Calculations on Au8SiGeO8 (space group P-4) with r2SCAN (remark: doubtful: two programs disagree under PBEsol) yield an average nearest-neighbor distance of 1.872 Å, a lattice constant a of 7.128 Å and a lattice parameter c of 5.420 Å.
With r2SCAN+SOC, we obtain for a (010) slab of Sc2AgGa2 (space group C2/m) (film thickness 6.3 Å) a work function φ of 4.06 eV.
Calculations on Ti2Pd2Sn (space group R-3m) with PET-OMat-S (machine-learned potential) yield a C11 of 212.4 GPa, a C12 of 108.9 GPa, a C13 of 87.03 GPa, a C33 of 215.5 GPa and a C44 of 29.00 GPa.
Calculations on a (11-20) slab of CoPtNiAl (space group R3m) (film thickness 8.1 Å) with r2SCAN yield a DOS within ~0.2 eV of EF of 0.726 states/eV per atom, a degree of spin polarisation around EF of -54.87 % and a largest single-site spin moment (m_max) of 1.851 μ_B.
With PBEsol, we obtain for a (010) slab of Cd3HgSeTe3 (space group Cm) (film thickness 6.8 Å) a conduction band minimum below the vacuum level of 4.03 eV.
Calculations on a K atom occupying a Sc lattice site (K_Sc) in thortveitite-type scandium pyrosilicate (1 out of 6) with PBEsol yield a total magnetization of the cell of 1.999 μ_B and a largest single-site spin moment (m_max) of 0.226 μ_B.
With OFR2, we obtain for a neutral Rh monovacancy (V_Rh) (site 1 of 3) in Mo3Rh5 (space group Amm2) (32-atom simulation cell, Mo-rich chemical potentials) (remark: doubtful: it includes the strain energy of another functional's geometry) a formation enthalpy of 2.38 eV.
Calculations on Pd substituting for Pt (next to 6 Al and 3 Zr) in ZrPtAl (space group P-62c) (1 in 12) with HSE06 yield a DOS within ~0.4 eV of EF of 0.299 states/eV per atom.
With r2SCAN, we obtain for SrYO2I (space group I4mm) a C11 of 115.0 GPa, a C12 of 30.39 GPa, a C13 of 17.53 GPa, a C33 of 53.19 GPa and a C44 of -11.59 GPa.
Calculations on the neutral O interstitial (O_i) in CoPt5 (space group Amm2) (36-atom simulation cell, Co-rich chemical potentials) with PBEsol yield a formation enthalpy of 2.01 eV.
Calculations on Ti3InN (space group C2/m) with MACE-MPA-0 (machine-learned potential) yield a ΔHf of -0.86 eV atom⁻¹.
With vdW-DF, we obtain for CsCl-type iron monoaluminide a DOS within ~0.4 eV of EF of 1.201 states/eV per atom, a degree of spin polarisation around EF of -65.78 % and a largest single-site spin moment (m_max) of 0.736 μ_B. Measurements on FeAl (Pm-3m) find an ordered moment of 0 μB (for Fe).